Computed values

HSE06@PBE predicts that a 2D slab of 2H-Te₂W (space group P6₃/mmc) (4 layers) has an EA of 3.4 eV.
TPSS predicts that the (001) β-NOTa surface (5.2 Å film) has an EA of 4.4 eV.
PBE+D3(BJ) predicts that a 2D slab of NbO₂ (space group P6₃/mmc) (3 layers) has a D(E) averaged from about 0.2 eV below to about 0.2 eV above EF of 0.775 states/eV per atom.
DFT-PBE gives the (112̄0) wurtzite CdS surface (8.4 Å film) an EA of 4.3 eV. As measured, CdS (P63mc) has an electron affinity of 4.5 eV.
DFT-PBEsol predicts that the (112̄0) Cd₂S₅Zn₃ surface (space group R3m) (3.9 Å film) has a specific surface energy of 0.3 J m⁻².
DFT (LDA) predicts that a neutral hydrogen interstitial in Mo₂Se₃Te (space group P3m1) (24-atom cell) (remark: doubtful) has a net μ_spin per cell of 0.156 Bohr magnetons and a highest spin moment of any atom of 0.043 Bohr magnetons.
DFT-PBEsol predicts that substitutional scandium on the titanium site in FeB-type BTi (1 in 16) has a substitution energy E_sub of 1.1 eV.
DFT-PBE predicts that LaO₄Ta (space group Cmc2₁) has a cell parameter a of 3.974 angstrom, a unit cell dimension b of 14.96 angstrom, a unit-cell parameter c of 5.668 angstrom, a ρ of 7.564 g/cm^3, an average nearest-neighbor distance of 2.039 angstrom and a minimum atomic pair distance r_min of 1.924 angstrom. As measured, it has a = 3.946, b = 14.706, c = 5.664 Å (diffraction, on the paper's own axes).
DFT (r2SCAN) predicts that LaSe₂Y (space group P4/mmm) has an average volume per atom of 26 Å³/atom.
PET-OMat-S (machine-learned potential) predicts that substitutional chlorine on the tellurium site (site 2 of 5) in GeSb₂SnTe₅ (space group Cm) (1 in 20) has a substitution energy E_sub of -1.2 eV.
DFT-PBEsol gives the (112̄0) rhombohedral GeSe surface (7.8 Å film) an average nearest-neighbor distance of 2.572 angstrom, a slab thickness between the outermost nuclei of 5.852 angstrom and a minimum atomic pair distance r_min of 2.545 angstrom.
DFT-PBEsol predicts that MgO₃S₂Zn₄ (space group Cm) has a bulk elastic modulus of 105 GPa.
DFT-PBEsol predicts that the (112̄0) C₂SiW surface (space group R3m) (7.7 Å film) has an electron work function of 4.7 eV.
DFT-PBEsol predicts that the (101̄0) CoNi surface (space group R3̄m) (3.5 Å film) has an electron work function of 4.8 eV.
SevenNet-0 (machine-learned potential) gives the (11-20) surface of GaAlO3 (space group R-3) (4.9 Å film) a specific surface energy of 1.4 J m⁻².
MACE-MPA-0 (machine-learned potential) gives SnPbSe2 (space group P4/mmm) (remark: doubtful: the cell and its end members may not have kept one structure) a ΔH_mix relative to PbSe (Fm3̄m) and SnSe (Fm3̄m) of 5.680 meV atom⁻¹.